| crystal | space group | system | functional | remark | result | observed |
|---|---|---|---|---|---|---|
| CsTlCl₂ | R3m | - | GGA-PBEsol | - | shear modulus (Hill average) 6.66 GPa; Young's modulus (Hill average) 17.84 GPa; elastic constant C11 23.72 GPa; elastic constant C12 14.69 GPa | - |
| YCuSi | P63/mmc | - | r2SCAN-L | - | density of states within about 0.4 eV of the Fermi level 0.438 states/eV per atom | - |
| Zr₆SnBi₂ | P31m | point defect Bi_Zr× (4-fold site), 27-atom simulation cell, with respect to the elemental phases | GGA-PBEsol | - | formation energy 2.1 eV | - |
| SrCoSi | P4/nmm | (100) surface, 3.9 Å thick | r²SCAN | - | mean distance to the nearest neighbour 2.394 Å; distance between the film's outermost nuclei 2.906 Å; shortest distance between two atoms 2.144 Å | - |
| NbRhAu | I4mm | (110) surface, 9.5 Å film | r2SCAN+SOC | - | density of states within about 0.2 eV of the Fermi level 0.536 states/eV per atom | - |
| Na₂BiInSe₄ | P2/m | point defect Pb_Na (site 2 of 2), 25% Pb-doped | LDA | - | calculated gap between filled and empty levels 0.000 eV | - |
| scheelite-type CaMoO₄ | I4₁/a | point defect Co_Ca, 10% Co-doped | GGA-PBEsol | doubtful | calculated widest gap near the Fermi level 0.868 eV | undoped CaMoO4 (tetragonal scheelite, I41/a): band gap 3.79 eV (powder, UV-vis diffuse reflectance) |
| CaScPt2Al | I-4m2 | (100) surface, 10.4 Å film | HSE | - | work function 3.4 eV | - |
| CaZnAsH | R3̄m | point defect Caᵢ×, 56-atom host supercell | r2SCAN+D3(BJ) | doubtful | net spin moment of the cell 0.486 μB; largest spin moment on one atom 0.018 μB | - |
| LaMn₂SiN | Cmcm | (100) surface, 5.7 Å thick | r²SCAN | not the ground state; doubtful | work function 3.4 eV | - |
| Ba₂PtPd | P2₁/m | (010) surface, 4.6 Å thick | r²SCAN | - | mean distance to the nearest neighbour 2.884 Å; distance between the film's outermost nuclei 3.685 Å; shortest distance between two atoms 2.644 Å | - |
| LaAuN | P4/nmm | - | r²SCAN | - | density of states within about 0.4 eV of the Fermi level 0.289 states/eV per atom | - |